Experiment gives PbTe (Fm-3m) a bulk modulus of 39.8 GPa. rock-salt lead telluride (#225) was studied in DFT-PBE, where its K0 equals 40 GPa.